DFT results

With DFT (PBEsol), we obtain for Nb3W6Ta2Mo (Immm) (at 1.5 GPa) a V/N of 16.2 Å^3/atom. Calculations on PdZrSc<sub>2</sub> (P4/mmm) with N12-SX yield a computed electronic band gap of 0.00 eV. Calculations on Sn<sub>3</sub>HfO<sub>8</sub> (P2) (at 12 GPa) with PET-OMat-S (machine-learned potential) yield a V/N of 11.6 Å^3/atom. With hybrid DFT (HSE06), we obtain for Tb<sub>2</sub>Ba<sub>3</sub>O<sub>5</sub>Cl<sub>2</sub> (I4/mmm) a net magnetization of 1.00 Bohr magnetons per atom. Calculations on Al<sub>7</sub>Cu<sub>2</sub>Pt<sub>5</sub> (Cmmm) (-0.8% biaxial strain in the (001) plane) with DFT (r2SCAN) (remark: doubtful) yield an elastic strain energy of 1.145 meV per atom. With r2SCAN-L, we obtain for HfTa<sub>3</sub>O<sub>8</sub> (Pmmm) (remark: doubtful: it includes the strain energy of another functional's geometry) an energy difference ΔE with respect to the I4/mmm ordered configuration of 0.333 meV per atom. Calculations on Cd<sub>2</sub>Na<sub>2</sub>RbCsO<sub>4</sub> (C2) (+2.4% biaxial strain in the (001) plane) with DFT (r2SCAN) yield a cell length a of 7.440 Å, a lattice parameter b of 10.54 Å, a length of lattice vector c of 6.107 Å, a ρ of 4.817 g/cm3, a ⟨d<sub>NN</sub>⟩ of 2.421 Å and a minimum first-shell coordination distance d<sub>min</sub> of Cd of 2.235 Å. Calculations on TiW4 (Fmmm) with MACE-MPA-0 (machine-learned potential) (remark: without LO-TO splitting) yield a highest optical phonon frequency at Γ of 236 1/cm. With MS0, we obtain for MgSnSe2 (C2/m) a computed direct band gap of 1.003 eV. Calculations on MnMgSi (P4/nmm) with DFT (PBEsol) yield an enthalpy of formation of -0.27 eV atom⁻¹. Calculations on GaWCl<sub>6</sub> (F-43m) with hybrid DFT (HSE06) yield a V/N of 29.2 Å^3/atom. With DFT (r2SCAN), we obtain for Ti3Cr2N4 (C2/m) (at 4 GPa) a density of states N(E) averaged over approximately E<sub>F</sub> ± 0.2 eV of 0.452 states/eV per atom, a modulus of rigidity (Hill average) of 173.9 GPa, a VRH-averaged elastic modulus E of 434.7 GPa, a polycrystalline Poisson's ratio ν (Hill average) of 0.250, a longitudinal wave velocity of the polycrystalline aggregate of 9.451 km s⁻¹ and a S-wave velocity of the polycrystalline material of 5.459 km s⁻¹. With vdW-DF2, we obtain for CuNi<sub>2</sub>RuFe<sub>2</sub> (C2) (spins parallel) a density of states N(E) averaged over approximately E<sub>F</sub> ± 0.4 eV of 1.238 states/eV per atom, a spin polarisation of the electronic states near the Fermi level of -13.73 % and a largest local magnetic moment (spin contribution) of 2.861 μ_B. Calculations on In<sub>4</sub>Ge<sub>3</sub> (R-3m) with DFT (PBEsol) yield a density of states N(E) averaged over approximately E<sub>F</sub> ± 0.2 eV of 0.478 states/eV per atom. Calculations on CoCu<sub>3</sub>Mn<sub>2</sub>O<sub>6</sub> (C2/m) with PBE+U yield a cell length a of 5.603 Å, a lattice parameter b of 2.964 Å, a length of lattice vector c of 17.16 Å and a β (conventional cell) of 94.20 °. With DFT (r2SCAN), we obtain for SnPbSe<sub>3</sub> (P4/mbm) a V/N of 27.7 Å^3/atom. Calculations on Ge<sub>5</sub>STe<sub>4</sub> (R-3m) with MACE-MPA-0 (machine-learned potential) (remark: without LO-TO splitting) yield a highest optical phonon frequency at Γ of 189 1/cm. With DFT (PBEsol), we obtain for Sc5CoGa4 (P4/mmm) (-3% biaxial strain in the (001) plane, other dimensions held) a net magnetization of 0.05 Bohr magnetons per atom. With DFT (r2SCAN), we obtain for Zn<sub>2</sub>Sn<sub>4</sub>S<sub>3</sub>Se<sub>3</sub> (C2/m) (at 4.5 GPa) a V/N of 21.6 Å^3/atom. With LAK, we obtain for N (Immm) (at 1.5 GPa) (remark: doubtful) a reciprocal of the direction-averaged inverse hole effective mass of 3.870 m0. With DFT (PBEsol), we obtain for FeMn<sub>5</sub>Ni<sub>6</sub> (C2/m) (remark: doubtful) a density of states N(E) averaged over approximately E<sub>F</sub> ± 0.4 eV of 1.387 states/eV per atom, a spin polarisation of the electronic states near the Fermi level of 4.30 % and a largest local magnetic moment (spin contribution) of 2.320 μ_B. With PET-OMat-S (machine-learned potential), we obtain for Sc4BiSe3 (Pmmm) (+1.2% uniaxial strain along [010]) an elastic strain energy of 1.442 meV per atom and an applied uniaxial stress (σ > 0 for tension) of 1.698 GPa. Calculations on Li5NBr2 (Immm) with hybrid DFT (HSE06) yield a cell length a of 3.883 Å, a lattice parameter b of 6.018 Å, a length of lattice vector c of 11.73 Å, a ρ of 2.527 g/cm3, a ⟨d<sub>NN</sub>⟩ of 2.101 Å and a minimum first-shell coordination distance d<sub>min</sub> of Li of 1.907 Å. Experimentally, it has a = 6.024, b = 11.796, c = 3.907 Å (powder X-ray diffraction, on the paper's own axes). Calculations on GaKGeO<sub>4</sub> (I-4) (I-4 order with 33% unlike pairs) with CAM-B3LYP yield a computed electronic band gap of 7.16 eV. Calculations on LuLiO<sub>2</sub> (I4<sub>1</sub>/amd) with DFT (r2SCAN) yield a reciprocal of the direction-averaged inverse hole effective mass of 0.942 m0. With DFT (PBEsol), we obtain for PtTiSr<sub>2</sub>O<sub>6</sub> (I4/m) (remark: doubtful) a reciprocal of the direction-averaged inverse hole effective mass of 1.656 m0. Calculations on ScRhCoSi2 (C2) with DFT (PBEsol) yield a V/N of 14.3 Å^3/atom. Calculations on CrNb<sub>4</sub>B<sub>6</sub> (Cmmm) with DFT (r2SCAN) yield a V/N of 10.5 Å^3/atom. Calculations on C<sub>4</sub>H<sub>20</sub>B<sub>4</sub>Br<sub>2</sub>N<sub>2</sub>O<sub>6</sub> (P-1) (at 3 GPa) with rVV10 yield a V/N of 8.4 Å^3/atom. With r2SCAN-L, we obtain for TaSn2 (Fddd) (remark: doubtful: it includes the strain energy of another functional's geometry) an enthalpy of formation of 0.03 eV atom⁻¹. Calculations on Ga<sub>2</sub>Sc (Cmcm) with DFT (PBEsol) yield an enthalpy of formation of -0.49 eV atom⁻¹. Calculations on PdSiTe (Pca2<sub>1</sub>) with SOGGA yield a K<sub>0</sub> of 120 GPa.